DFT results

compound & symmetry & measured & method & volume [Å³/atom] \\
\hline
Gd$_2$Ni$_3$Si & R$\bar{3}$m & - & r2SCAN+rVV10 & 15.4 \\
Cu4Hg8AuGa3S16 & I-4 & - & r²SCAN & 22.2 \\
Mg(BF$_4$)F & C2/c & - & r²SCAN & 11.6 \\
ZnWB$_4$C$_{16}$N$_{16}$ & P$\bar{3}$m1 & - & r2SCAN+rVV10 & 14.6 \\
sulvanite copper niobium selenide & P$\bar{4}$3m & - & r2SCAN+rVV10 & 22.1 \\
LiH$_5$C$_3$O$_4$ & P2$_1$/c & - & r2SCAN+rVV10 & 9.1 \\
MgZn2-type YRe$_2$ & - & - & r2SCAN+rVV10 & 18.4 \\
Cs$_2$HgNiCl$_6$ & I4/mmm & - & r2SCAN+rVV10 & 26.1 \\
InTi$_7$O$_{16}$ & Immm & - & r2SCANh & 10.7 \\
RhAsSe & P2$_1$3 & - & r²SCAN & 17.7 \\
PdZn8In7P8S8 & R3m & - & B3LYP & 23.6 \\
CaYIn$_6$ & P4/mmm & - & r²SCAN & 25.0 \\
W2O2(PO4)(P2O7) & P21/c & - & r2SCAN+U & 15.6 \\
Rb$_3$YF$_6$ & Fm$\bar{3}$m & Rb3YF6 (I4/mmm): volume = 20.16 Å³/atom (diffraction) & r2SCAN+rVV10 & 21.4 \\
ZnInGeAs3 & I-42d & - & r2SCAN+rVV10 & 24.1 \\
Ba7Fe7F34 & C2/m & - & r2SCAN+U & 15.2 \\
CsHgTe & C2/m & - & r²SCAN & 49.5 \\
CoPt$_7$ & Fm$\bar{3}$m & - & r²SCAN & 15.0 \\
Hf$_4$ZnGa$_{10}$Al & P4mm & - & r2SCAN+rVV10 & 16.4 \\
Sr$_2$MnHfO$_6$ & I4/m & - & r²SCAN & 12.2 \\
Cd$_{12}$Zn$_4$TeS$_{15}$ & R3m & - & r2SCANh & 24.2 \\
Tl$_6$WO$_{12}$ & R$\bar{3}$ & - & r²SCAN & 13.6 \\
CsUVO$_6$ & P2$_1$/c & volume = 17.35 Å³/atom (diffraction) & r²SCAN & 17.6 \\
Ga3W(NO2)4(NO3)16 & P1 & - & r2SCAN+rVV10 & 12.2 \\